DFT results

When RbO (space group Fm-3m, No. 225) is calculated with MACE-MPA-0 (machine-learned potential), the volume per atom is 27 Å^3/atom.
When EuMnCoAs2 (space group I-4m2, No. 119) (uniaxial strain ε = -2.4% along [110]) is calculated with SevenNet-0 (machine-learned potential), the volume per atom is 18 Å^3/atom.
We ran DFT (PBEsol) on AgCu3As4S4 (space group Pm, No. 6) (-3% biaxial strain parallel to (001)) and found that its volume per atom is 19 Å^3/atom.
We ran PET-OMat-S (machine-learned potential) on CuPt-ordered InGaAs2 (space group R3m, No. 160) (+3% biaxial strain parallel to (0001)) and found that its volume per atom is 28 Å^3/atom.
When CuBi (space group P63/mmc) (+1.2% uniaxial strain along [1-100]) is calculated with DFT (PBE), the volume per atom is 22 Å^3/atom.
When Si2CGe (space group P3m1) is calculated with DFT (PBEsol), the volume per atom is 15 Å^3/atom.
We ran DFT-LDA on cubic perovskite silver tantalate (-3% biaxial strain parallel to (001)) and found that its volume per atom is 11 Å^3/atom. When unstrained AgTaO3 (R3c) is measured, the volume is 12.10 Å³/atom (diffraction).
We ran DFT (PBEsol) on AuNbP2 (space group R-3m, No. 166) and found that its volume per atom is 16 Å^3/atom.
We ran DFT (PBEsol) on L12 NbZn3 and found that its volume per atom is 15 Å^3/atom. In the lab, NbZn3 (Pm-3m) shows a volume of 15.22 Å³/atom (diffraction).
We ran AM05 on ScAlN2 (space group R-3m, No. 166) (uniaxial strain ε = +2% along [11-20]) and found that its volume per atom is 10 Å^3/atom.
When CoFePt3Ni3 (space group P-4m2, No. 115) is calculated with DFT (PBE), the volume per atom is 13 Å^3/atom.
We ran MACE-MPA-0 (machine-learned potential) on ilmenite-type cadmium metagermanate and found that its volume per atom is 12 Å^3/atom. When CdGeO3 (C2/c) is measured, the volume is 12.98 Å³/atom (diffraction).
When GaAlP2 (space group P-4m2, No. 115) (uniaxial strain ε = -1.5% along [100]) is calculated with DFT-LDA, the volume per atom is 20 Å^3/atom.
When MnWCoNi (space group Fmmm) (-0.75% biaxial strain in the (001) plane) is calculated with DFT-LDA, the volume per atom is 11 Å^3/atom.
We ran DFT-LDA on SrAgAs (space group P63/mmc, No. 194) (uniaxial strain ε = -2.4% along [1-100]) and found that its volume per atom is 23 Å^3/atom. Experiment gives unstrained SrAgAs (P63/mmc) a volume of 24.55 Å³/atom (diffraction).
We ran EAM (force field) on Fe2CoNi (space group Pmmm) and found that its volume per atom is 11 Å^3/atom.
We ran DFT (PBEsol) on tungsten phosphide (space group Fm-3m, No. 225) and found that its volume per atom is 15 Å^3/atom. In the lab, WP (Pnma) shows a volume of 14.39 Å³/atom (diffraction).
When TaNb2N3 (space group I4/mmm, No. 139) is calculated with DFT (PBEsol), the volume per atom is 11 Å^3/atom.
We ran DFT (PBE) on InAlSb2 (space group P-4m2, No. 115) (uniaxial strain ε = +0.8% along [001]) and found that its volume per atom is 34 Å^3/atom.
When ZrTi3Mo4Si8 (space group C2, No. 5) (uniaxial strain ε = -2.25% along [100]) is calculated with DFT (PBEsol), the volume per atom is 15 Å^3/atom.
We ran DFT (PBEsol) on AlBN2 (space group R3m, No. 160) and found that its volume per atom is 8 Å^3/atom.
When Sr2BiNbO6 (space group P4/mmm, No. 123) is calculated with r2SCAN meta-GGA, the volume per atom is 15 Å^3/atom.
When Mg4SeTe3 (space group Cm, No. 8) (+3% biaxial strain parallel to (001)) is calculated with DFT (PBEsol), the volume per atom is 32 Å^3/atom.
We ran DFT (PBE) on Hf3ZrCN3 (space group R3m, No. 160) (uniaxial strain ε = -0.5% along [0001]) and found that its volume per atom is 12 Å^3/atom.